Q: What does r2SCAN give for Hg₃Zn₃SeTe₅ (space group P3m1, trigonal) (+1.5% biaxial strain in the (0001) plane, other dimensions held)?
A: The E_strain is 4.105 meV per atom and the average in-plane normal stress (+ tensile, − compressive) is 1.422 GPa.

In experiments on Ti (P63/mmc), the longitudinal speed of sound is 6130 m/s (293 K). In experiments on Ti (hcp, P63/mmc), the Poisson's ratio is 0.321. In experiments on Ti (phase not stated), the transverse speed of sound is 3125 m/s (polycrystal, 293 K, isotropic, unbounded solid) and the Debye temperature is 420 K (mostly from low-temperature calorimetry).
Q: What does r2SCAN give for Ti (space group Fm-3m)?
A: The elastic stiffness constant C44 is 67.11 GPa, the Poisson's ratio (Hill) is 0.346, the longitudinal sound velocity vl (polycrystalline) is 6.000 km s⁻¹, the polycrystalline transverse sound velocity is 2.912 km s⁻¹ and the θD from the mean sound velocity is 376.2 K.

Task: estimate the SevenNet-l3i5+D3(BJ) (machine-learned potential) result for rutile SnO2 (space group P42/mnm) (-1% uniaxial strain along [001]).
Answer: E_strain 1.077 meV per atom and uniaxial stress (+ tensile, − compressive) -2.794 GPa

Task: estimate the PBEsol result for MgLu (space group Pm3̄m, cubic) (on the lattice of MgY).
Answer: density of electronic states g(E) within roughly 0.2 eV on either side of the Fermi level 1.112 states/eV per atom and mean Fermi velocity ⟨vF⟩ 3.842 10⁵ m/s

Task: estimate the PBEsol result for CsScCl4 (space group P42/nmc) (-1% biaxial strain in the (001) plane).
Answer: lattice constant a 7.068 Å, unit-cell edge length c 8.807 Å, calculated density 2.413 g/cm3, mean distance to the closest neighbouring atom 2.523 Å, min. Cl–1NN distance 2.320 Å and maximum first-shell Cl–neighbour separation r_max 2.320 Å

Q: What does PET-MAD-S 1.6 (machine-learned potential) give for InGa₃N₂As₂ (space group Pm, monoclinic) (+2.25% biaxial strain in the (001) plane)?
A: The average volume per atom is 18.0 Å³/atom.

Task: estimate the PBEsol result for PtRhCu₂ (space group C2/m, monoclinic).
Answer: average volume per atom 13.0 Å³/atom

Q: What does rev-vdW-DF2 give for orthorhombic ditungsten carbide (-1.6% biaxial strain in the (001) plane)?
A: The density of electronic states g(E) within roughly 0.4 eV on either side of the Fermi level is 0.477 states/eV per atom.

In experiments on Ca2N (R-3m), the plasma energy is 2.78 eV (Drude-Lorentz fit to reflectivity).
Task: estimate the PBEsol result for dicalcium nitride (Ca₂N) (space group R3̄m, rhombohedral).
Answer: density of electronic states g(E) within roughly 0.2 eV on either side of the Fermi level 0.296 states/eV per atom, mean Fermi velocity ⟨vF⟩ 4.635 10⁵ m/s, free-carrier plasma energy averaged over all directions 2.682 eV, Drude ħω_p (ab-plane component) 3.215 eV, c-axis unscreened plasma energy 0.954 eV and ρ × λ (directional average) 31.65 10⁻¹⁶ Ω m²

Q: What does PBE give for CuBiO3 (space group R-3c)?
A: The softest optical mode frequency at q = 0 (negative if unstable) is 54.17 cm⁻¹.

Task: estimate the LDA result for cobalt disilicide (CoSi₂) (space group I4/mmm, tetragonal).
Answer: density of electronic states g(E) within roughly 0.2 eV on either side of the Fermi level 0.353 states/eV per atom and mean Fermi velocity ⟨vF⟩ 5.877 10⁵ m/s

In the lab, InP (P63mc) shows a band gap of 1.42 eV (nanostructure, 300 K, photoluminescence).
Task: estimate the B3LYP result for wurtzite indium phosphide.
Answer: calculated lowest direct bandgap 1.790 eV

Task: estimate the r2SCAN result for Nb₃PtSi₄ (space group Pm, monoclinic).
Answer: density of electronic states g(E) within roughly 0.2 eV on either side of the Fermi level 0.449 states/eV per atom

Q: What does PBE give for LaYH₂O₄ (space group Pm, monoclinic)?
A: The hole conductivity effective mass (directional harmonic mean) is 2.277 m₀.

Q: What does PBE+U give for TiMn₃P₄O₁₆ (space group Pm, monoclinic)?
A: The lattice constant a is 4.976 Å, the b is 6.045 Å, the unit-cell edge length c is 9.973 Å and the cell angle beta (conventional cell) is 90.00 °.

Q: What does PBE give for Al₂PSb (space group P3m1, trigonal)?
A: The formation energy per atom is -0.30 eV atom⁻¹.

Task: estimate the PBEsol result for ZrSi5C4Ge2 (space group P3m1).
Answer: average volume per atom 14.0 Å³/atom

Q: What does SevenNet-0 (machine-learned potential) give for MgCu₂ZnO₄ (space group P3m1, trigonal) (remark: without LO-TO splitting)?
A: The top zone-centre optical mode is 512 cm⁻¹.

Task: estimate the PET-MAD-S 1.6 (machine-learned potential) result for K₂NaCl₃ (space group I4/mmm, tetragonal) (-1% biaxial strain in the (001) plane).
Answer: E_strain 0.985 meV per atom and average in-plane normal stress (+ tensile, − compressive) -0.577 GPa

Experimentally, unstrained La3AgSiS7 (P63) has a volume of 22.67 Å³/atom (293 K, diffraction).
Q: What does r2SCAN give for La3AgSiS7 (space group P63) (-2.25% uniaxial strain along [0001])?
A: The average volume per atom is 22.9 Å³/atom.

Task: estimate the r2SCAN result for a nanosheet of WSTe (-0.5% biaxial strain in its plane) (remark: doubtful).
Answer: electron affinity χ 3.05 eV

Task: estimate the r2SCAN result for EuSnN₂ (space group P3m1, trigonal) (remark: doubtful: the average over energy may be far from the value at the Fermi level itself, and can even change the other way).
Answer: density of electronic states g(E) within roughly 0.2 eV on either side of the Fermi level 0.645 states/eV per atom

Q: What does PET-MAD-S 1.6 (machine-learned potential) give for ScGeSbTe₄ (space group I4̄m2, tetragonal)?
A: The formation energy per atom is -0.42 eV atom⁻¹.

Q: What does revPBE give for Cu₄In₃ScO₈ (space group P2/m, monoclinic) (on the lattice of Cu4In3GaO8)?
A: The calculated E_gap is 0.79 eV.